DFT results

## AuAgAl [R3m]
DFT (r2SCAN) results
volumetric mass density: 10.95 g/cm^3
mean NN distance: 2.673 Å
unit-cell parameter a: 2.987 Å
c: 19.54 Å
⟨d⟩ from the Al site to its 12 NNs: 2.837 Å

## beta-Si3N4 [P63/m], -1% biaxial strain in the (0001) plane
CHGNet 0.3.0 (machine-learned potential) results
atomic volume: 10 Å³/atom
expt.: unstrained Si3N4 (P63/m): volume = 10.39 Å³/atom (200 K, diffraction)

## PdNiGe2 [P21/m], +1% biaxial strain in the (001) plane
DFT-PBEsol results
calculated bandgap energy: 0.0 eV

## GaBNAs [P-6m2]
DFT (LDA) results
lowest zone-center optical phonon frequency (negative if imaginary): -130.3 cm⁻¹

## Cs2AgInCl6 double perovskite [Fm-3m], at 1 GPa
DFT-PBE results
remark: doubtful
mean electronic dielectric constant ε∞: 3.745
n_avg (long-wavelength limit, mean over directions): 1.935

## BaSrZr2O6 [Amm2]
DFT-PBE results
formation enthalpy: -3.3 eV/atom

## AsI3, sheet
hybrid DFT (HSE06) results
ionization energy: 6.9 eV

## Pb3SnTi2O9 [Cm]
DFT (LDA) results
conduction-band effective mass: 1.21 m0

## TaIrSi2 [Pmn21], +1.5% biaxial strain in the (001) plane
DFT-PBE results
unit-cell parameter a: 4.188 Å
b: 5.686 Å
c: 4.961 Å
volumetric mass density: 12.07 g/cm^3
mean NN distance: 2.521 Å
smallest first-neighbour distance of silicon: 2.477 Å

## Ni4MnAg3 [I4/mmm]
DFT-PBEsol results
remark: doubtful: it includes the strain energy of another functional's geometry
formation enthalpy: 0.2 eV/atom

## Be7HgSe6Te2 [Amm2]
PET-OMAD-S (machine-learned potential) results
atomic volume: 19 Å³/atom

## MgO [Fm-3m]
DFT (LDA) results
atomic volume: 9 Å³/atom
expt.: volume = 9.31 Å³/atom (296 K, diffraction)

## In2B3NAs4 [R3m]
DFT-PBEsol results
formation enthalpy: 0.2 eV/atom

## Cu2InGaO4 [P-3m1], -1% uniaxial strain along [0001]
DFT-PBEsol results
remark: doubtful
hole effective mass mh* harmonically averaged over directions: 2.734 m0

## W2Al3 [Fmmm]
PET-OMAD-S (machine-learned potential) results
atomic volume: 15 Å³/atom

## CSi3 [R3m]
MACE-MPA-0 (machine-learned potential) results
atomic volume: 15 Å³/atom

## SnTe [P63/mmc]
PET-OMat-S (machine-learned potential) results
atomic volume: 41 Å³/atom
expt.: SnTe (Fm-3m): volume = 31.11 Å³/atom (diffraction)

## Al3TeSeS, ultrathin sheet
HSE06@PBE results
conduction band minimum below the vacuum level: 3.6 eV

## AgCuCoIn [F-43m], at 10 GPa
SevenNet-l3i5 (machine-learned potential) results
atomic volume: 14 Å³/atom

## Cu3AgBr4 [P-43m]
DFT-PBEsol results
formation enthalpy: -0.3 eV/atom

## GaAlO3 [Cm], -2% biaxial strain in the (100) plane
revPBE+D3(BJ) results
calculated bandgap energy: 3.2 eV
expt.: GaAlO3 (alloy, R-3c): band gap = 6.45 eV (film, XPS energy-loss onset)

## W2SnReS8 [P3m1]
PBE+D3(BJ) results
formation enthalpy: -0.6 eV/atom

## WRu3O8 [Cmmm]
WC results
remark: doubtful: it includes the strain energy of another functional's geometry
formation enthalpy: -1.4 eV/atom

## HfTiN2 [P4/mmm]
DFT (r2SCAN) results
lowest zone-center optical phonon frequency (negative if imaginary): 206.5 cm⁻¹